First-principles data

We ran HSE06@PBE on Ga5C3N in P6_3mc and found that its calculated band gap is 1.32 eV.
When zinc blende ZnS (uniaxial strain ε = -2% along [111]) is calculated with rSCAN, the calculated band gap is 2.65 eV. As measured, unstrained ZnS (sphalerite, F-43m) has a band gap of 3.67 eV.
When Mn6AlGaC2 in Fm-3m (alternating spin-up and spin-down (111) planes) is calculated with DFT-r2SCAN, the calculated band gap is 0.00 eV.
We ran optB88-vdW on Mg2Cu5 in I4/mmm and found that its calculated band gap is 0.00 eV.
When NbTaTi6Si8 in Pmm2 is calculated with DFT-PBE, the calculated band gap is 0.00 eV.
When chalcopyrite AgGaSe2 is calculated with DFT-PBEsol, the calculated band gap is 0.23 eV. In the lab, it shows a band gap of 1.7 eV (optical absorption edge).
We ran MS2 on a freestanding sheet of Nb2WMoS6Se2 (strained +1.5% along both in-plane axes) and found that its calculated band gap is 0.00 eV.
When rhombohedral BaTiO3 (-0.8% (0001) biaxial strain) is calculated with DFT-HSE06, the calculated band gap is 3.99 eV. In the lab, unstrained BaTiO3 (tetragonal perovskite) shows a band gap of 3.2 eV (approximate value).
When a freestanding sheet of ZrVS4 is calculated with DFT-r2SCAN, the calculated band gap is 0.00 eV.
When Hf2ZrS3Se3 in P3m1 (-1.5% biaxial strain in the (0001) plane) is calculated with TASK, the calculated band gap is 0.66 eV.
When Cs2SnICl5 in I4mm (ε_biax = +3% in the (100) plane, all other strains zero) is calculated with HSE06@PBE, the calculated band gap is 2.78 eV.
We ran DFT-HSE06 on VSnSe4 in P2/m and found that its calculated band gap is 0.00 eV.
When Sn4C3Ge in P-4m2 is calculated with DFT-r2SCAN, the calculated band gap is 0.00 eV.
When BaSrHf2O6 in P4/mmm (-1% biaxial strain in the (001) plane) is calculated with GLLB-SC, the calculated band gap is 6.65 eV.
We ran DFT-PBEsol on WMoCSi in P3m1 (-2% biaxial strain in the (0001) plane) and found that its calculated band gap is 0.00 eV.
We ran HSE06@PBE on α-Si3N4 in P31c (+1% biaxial strain in the (0001) plane, other dimensions held) and found that its calculated band gap is 5.94 eV. In the lab, unstrained Si3N4 (P31c) shows an optical gap of 5.6 eV (powder, diffuse reflectance edge).